First-principles data

Within HSE06+D3, C24H18N6 in P-1, triclinic is found to have an a of 6.921 angstrom, a lattice parameter b of 8.584 angstrom, a unit-cell edge length c of 9.483 angstrom, a theoretical density of 1.354 g/cm³, a mean nearest-neighbour distance of 1.153 angstrom and a shortest H–neighbor distance in the first coordination shell of 1.019 angstrom. In experiments on C24H18N6 (P-1), a = 6.899, b = 8.655, c = 9.67 Å (single crystal, 298 K, single-crystal X-ray diffraction, on the paper's own axes). Pd2TeSeO6 in Cm (+2% uniaxial strain along [010]) was studied in rVV10, where its a equals 7.959 angstrom, its lattice parameter b equals 7.258 angstrom, its unit-cell edge length c equals 6.481 angstrom, its theoretical density equals 5.607 g/cm³, its mean nearest-neighbour distance equals 1.882 angstrom and its shortest Se–neighbor distance in the first coordination shell equals 1.738 angstrom. Ga6AsSb5 in Pmm2 was studied in r²SCAN, where its a equals 4.288 angstrom, its lattice parameter b equals 12.87 angstrom, its unit-cell edge length c equals 6.037 angstrom, its theoretical density equals 5.491 g/cm³ and its mean nearest-neighbour distance equals 2.590 angstrom. InGa7Te2Se6 in P3m1, trigonal was studied in HSE06+D3, where its a equals 3.868 angstrom, its unit-cell edge length c equals 33.54 angstrom, its theoretical density equals 5.091 g/cm³, its mean nearest-neighbour distance equals 2.507 angstrom, its shortest Ga–neighbor distance in the first coordination shell equals 2.444 angstrom and its largest Ga–ligand distance in the first coordination shell equals 2.611 angstrom.